Computed values

compound; space group; case; functional; remark; result; lab value
Nb₂VMoC₄; #160; -; DFT-PBEsol; -; frequency of the lowest Γ-point optical mode (negative values denote imaginary frequencies) 76.31 cm⁻¹; -
tetradymite-type Sb2SeTe2; R-3m; +6.75% shear strain between [1-100] and [0001]; evGW0@r2SCAN; -; calculated energy band gap 0.29 eV; unstrained Sb2SeTe2 (R-3m): band gap 0.34 eV (296 K, optical transmission)
CdHgTe₂; #31; -; DFT-HSE06; -; cell volume per atom 37.2 Å³/atom; -
A15 V₃Sb; -; -; DFT (LDA); -; E_f -0.26 eV per atom; -
MoSi2-type Ti₂Pd; -; -4.5% biaxial strain in the (100) plane, other dimensions held; DFT-PBEsol; -; "density of states N(E) averaged over approximately E_F ± 0.2 eV 0.657 states/eV per atom; mean magnitude of the group velocity on the Fermi surface 3.991 10⁵ m/s; energy relative to the unstrained structure 75.81 meV/atom; average in-plane stress (tensile positive) -18.94 GPa"; -
In₂SnBi₂; #12; +1% biaxial strain in the (100) plane; DFT-HSE06; -; cell volume per atom 29.6 Å³/atom; -
ZrNbRuC; P-6m2; -; DFT (LDA); -; E_f -0.45 eV per atom; -
Ga2SeTe2; Cc; -0.5% biaxial strain in the (010) plane; DFT-PBEsol; doubtful; static relative permittivity 13.8; -
Nb₂CrCN₂; #6; -; optPBE-vdW; -; density of states N(E) averaged over approximately E_F ± 0.4 eV 0.389 states/eV per atom; -
Sr2SCl2; R-3m; -; rev-vdW-DF2; -; E_f -2.52 eV per atom; -
LaScGa₂; #123; +1% uniaxial strain along [001]; HISS; without LO-TO splitting; maximum zone-center phonon frequency (no LO-TO splitting) 207 cm⁻¹; -
Ag₃TlBi₂O₆; #12; -; MACE-MPA-0 (machine-learned potential); -; E_f -0.82 eV per atom; -
Mg₃ZrAu₄; #229; -; rSCAN; -; calculated energy band gap 0.00 eV; -
post-perovskite MgGeO3; Cmcm; -; r2SCAN50; -; calculated energy band gap 8.36 eV; MgGeO3 (Pbca): optical gap 5.68 eV (polycrystal, 295 K, diffuse reflectance)
HfWCS; #187; -; DFT-r2SCAN; -; "crystal density 12.16 g/cm³; avg. NN distance r_NN 2.302 angstrom; lattice constant a 3.329 angstrom; lattice parameter c 11.56 angstrom; average distance from the W site to its 3 nearest neighbors 2.152 angstrom"; -
CoAuSn₂; #164; -; PBEsol+DMFT; -; "highest long-lived on-site d-electron moment in the paramagnetic (PM) phase 0.166 μB; maximum equal-time d-shell moment 1.363 μB; effective mass enhancement 1.258"; -